First-principles data

## TaNb2N3 [Cm], (010) surface, 5.9 Å film
r2SCAN results
calculated E<sub>g</sub>: 0.00 eV

## hexagonal ZnTe [P6<sub>3</sub>mc], (10-10) surface, 7.4 Å slab
PBEsol results
calculated E<sub>g</sub>: 1.76 eV
observed: ZnTe (P63mc): band gap = 2.3 eV (nanostructure, micro-photoluminescence of single nanowires at room temperature)

## ordered Mg<sub>0.25</sub>Zn<sub>0.75</sub>O [Amm2]
PBE results
calculated E<sub>g</sub>: 1.26 eV
observed: Mg0.25Zn0.75O (alloy, P63mc): band gap = 3.83 eV (film, optical absorption)

## zinc-blende GaP, (1 1 0) surface, 7.8 Å slab
HSE06@PBE results
calculated E<sub>g</sub>: 1.97 eV
observed: bulk GaP (zinc-blende, F-43m): band gap = 2.3 eV (indirect)

## CaAl<sub>2</sub>SnO<sub>6</sub> [R-3]
HSE06@PBE results
calculated E<sub>g</sub>: 5.83 eV

## HfZrO4 [Pmmn]
HSE06@PBE results
calculated E<sub>g</sub>: 6.21 eV

## Ge<sub>5</sub>Si [P3m1], (11-20) surface, d<sub>slab</sub> = 8.1 Å, hydrogen termination
HSE06 results
calculated E<sub>g</sub>: 1.70 eV

## NaSnSb [P6<sub>3</sub>mc], (10-10) surface, 14.9 Å slab
PBEsol results
calculated E<sub>g</sub>: 0.00 eV

## ordered CsBr<sub>0.5</sub>Cl<sub>0.5</sub> [P4/mmm]
HSE06@PBE results
calculated E<sub>g</sub>: 6.01 eV

## alpha-cristobalite SiO<sub>2</sub>, (0 0 1) surface, 5.2 Å slab
HSE06 results
calculated E<sub>g</sub>: 5.04 eV
observed: bulk SiO2 (phase not stated): band gap = 9.0 eV (indirect)

## Pb<sub>6</sub>S<sub>5</sub>Se [C2/m]
PBE results
calculated E<sub>g</sub>: 0.35 eV

## Ni4GeSi [Pmn21], (010) surface, 15.0 Å film
r2SCAN results
calculated E<sub>g</sub>: 0.00 eV

## AlBAsSb [R3m], (11-20) surface, 7.8 Å slab
PBE results
calculated E<sub>g</sub>: 0.28 eV

## MnFePdNi<sub>5</sub> [Amm2]
PW91 results
calculated E<sub>g</sub>: 0.00 eV

## GaAlPSb [P3m1], (11-20) surface, 16.4 Å slab
HSE06 results
calculated E<sub>g</sub>: 1.10 eV

## Bi2SeTe2 [R3m], sheet, 3 layers
HSE06@PBE results
calculated E<sub>g</sub>: 0.59 eV
observed: bulk Bi2SeTe2 (kawazulite, rhombohedral tetradymite-type, R-3m): band gap = 0.3 eV (single crystal, 295 K, infrared reflectance with Kramers-Kronig analysis)